Computed values

formula  space group  system  experiment  method  remark  result
SnMoSe2Te2  P3m1  -  -  PBE+D3(BJ)  -  calculated band-gap energy 0.00 eV
TiGe  Fm-3m  -  -  PBE  -  enthalpy of formation -0.47 eV atom⁻¹
Th2Zn17  R-3m  on the lattice of Th2Co17  -  LDA  -  average DOS within approximately ±0.4 eV of the Fermi level 0.185 states/eV per atom
CdSnN2  P-4m2  -  -  PBE+D3  -  calculated band-gap energy 0.00 eV
Hf2GeO6  P-3m1  -  -  SevenNet-0 (machine-learned potential)  -  incompressibility 209 GPa
CdHgBr4  P-4m2  -  -  r2SCAN+D3(BJ)  -  hole conductivity effective mass (directional harmonic mean) 0.811 m_0
V3Fe2CoSn3  P-62c  -  -  PBE  -  atomic volume 15.6 Å3/atom
α-Zr  P63/mmc  -  -  vdW-DF2  -  minimum optical phonon frequency ω_min at the Γ point (imaginary modes negative) 73.08 1/cm
SnGeSb4Te8  C2/m  -  -  MACE-MPA-0 (machine-learned potential)  -  incompressibility 38 GPa
InAl3As4  Amm2  -1% biaxial strain in the (010) plane  -  r²SCAN  -  atomic volume 23.8 Å3/atom
B1 ZnO  -  -  ZnO (P63mc): volume 11.80 Å³/atom (diffraction)  vdW-DF-cx  -  atomic volume 9.8 Å3/atom
CdS  P63mc  at 4.5 GPa  -  PBE  -  (V − V0)/V0 -6.906 %
CdGeAs4P2  P-6m2  at 6 GPa  -  PBEsol  -  (V − V0)/V0 -6.257 %
PtNiSi2  Pm  -  -  PET-OMAD-S (machine-learned potential)  -  atomic volume 13.4 Å3/atom
ScZnTlC2  P-4m2  at 20 GPa  -  PBE  -  lattice constant a 3.683 Å; c 5.209 Å; density 7.958 g/cm3; nearest-neighbor distance averaged over all atoms 2.193 Å; min. Sc–1NN distance 2.147 Å; distance from scandium to the furthest atom in its first coordination sphere 2.147 Å
Sn3Si  R3m  -  -  TPSS  -  enthalpy of formation 0.12 eV atom⁻¹
MoTi3NbN5  I4mm  -  -  LAK  -  enthalpy of formation -1.33 eV atom⁻¹
theta-TaN  P-6m2  +1.2% uniaxial strain along [0001]  -  PBE  -  minimum optical phonon frequency ω_min at the Γ point (imaginary modes negative) 501.0 1/cm
NaSbO2  P4mm  -1% biaxial strain in the (110) plane  -  PBEsol  doubtful  calculated direct gap Eg,dir 1.274 eV
NiFe  C2/m  +1.5% biaxial strain in the (001) plane  unstrained Fe0.5Ni0.5 (alloy, Fm-3m): saturation moment per atom 1.56 μB (single crystal, 300 K, disordered, volume magnetization)  PBEsol  -  net magnetization 1.60 Bohr magnetons per atom
FeCl2  P42/mnm  -2.4% biaxial strain in the (001) plane  -  PBE  not the ground state  lattice strain Δd/d0 of the (001) planes 2.267 %
Mn2SeTe  C222  +2% uniaxial strain along [001]  -  r²SCAN  -  net magnetization 0.00 Bohr magnetons per atom
GaAlP2  P-4m2  -  -  GFN1-xTB (tight binding)  -  shear modulus (VRH average) 36.13 GPa; E_Hill 92.36 GPa; C11 123.2 GPa; C12 32.48 GPa; C13 52.87 GPa; C33 102.1 GPa
ZrCl4  C2/c  -  ZrCl4 (P2/c): formation enthalpy -980.52 kJ/mol (polycrystal, 298.15 K, chlorination calorimetry)  optB88-vdW  -  enthalpy of formation -2.10 eV atom⁻¹